Simulation summary

Within MS1, Ca4Te3O (Pm-3m) (remark: doubtful: the cell and its end members may not have kept one structure) is found to have an energy of mixing from CaO and CaTe in the Fm-3m structure of 420.9 meV/atom.
In4GeSb2Se (I-42m) was studied in HSE06 hybrid DFT, where its energy of formation equals -0.24 eV/atom.
Within AM05, Zr2TaNb5O12 (P1) (remark: doubtful: it includes the strain energy of another functional's geometry) is found to have an energy of formation of -2.71 eV/atom.
Ba4Zn2SbAsBi2 (Cm) was studied in DFT (PBEsol), where its energy of formation equals -0.80 eV/atom.
Ba4PtPd (C2/m) was studied in DFT (PBEsol), where its lattice constant a equals 16.56 Å, its lattice constant b equals 4.504 Å, its lattice constant c equals 7.809 Å, its density equals 5.494 g/cm³, its mean distance to the nearest neighbour equals 3.075 Å and its β of the conventional cell equals 118.0 °.
Within DFT (PBEsol), In7As2Bi5 (R3m) is found to have a computed band gap of 0.00 eV.
ordered Sr0.25Ca0.75O (Pm-3m) (+3% biaxial strain in the (001) plane) was studied in r2SCAN meta-GGA, where its static permittivity equals 28.8.
Y2RuP (Amm2) was studied in PBEsol+DMFT, where its computed band gap equals 0.00 eV.
ZnSeF (C2) (+0.8% biaxial strain in the (001) plane) was studied in HSE06 hybrid DFT, where its longest distance from F to its first shell of neighbours equals 1.943 Å and its strain normal to the (001) plane equals -0.315 %.
Within RPA@PBEsol, Mo2BC (Amm2) (remark: doubtful: it includes the strain energy of another functional's geometry) is found to have an energy of formation of 0.07 eV/atom.
Within r²SCAN-L, TiPdGe (P-62m) (+1.2% biaxial strain in the (0001) plane) is found to have a volume of 15.9 Å³/atom. Experimentally, unstrained TiPdGe (P-62m) has a volume of 15.52 Å³/atom (293 K, diffraction).
Within HSE06 hybrid DFT, LiZn2AlO4 (I-42m) is found to have an energy of formation of -2.17 eV/atom.
ordered Mg0.8Zn0.2Se (R3m) was studied in DFT (PBEsol), where its hole mass (harmonic mean over directions) equals 0.452 m_e.
Ba3Lu2S6 (I4/mmm) was studied in HSE06 hybrid DFT, where its computed band gap equals 2.42 eV.
ordered PdTeI0.5Br1.5 (Pm) was studied in DFT (PBEsol) (remark: doubtful: the gap is so narrow that the bands may be crossed or inverted), where its computed band gap equals 0.08 eV.
Au5Sn (C2/m) was studied in PET-OMAD-S (machine-learned potential), where its highest zone-centre vibration of the computed cell equals 134.9 cm⁻¹.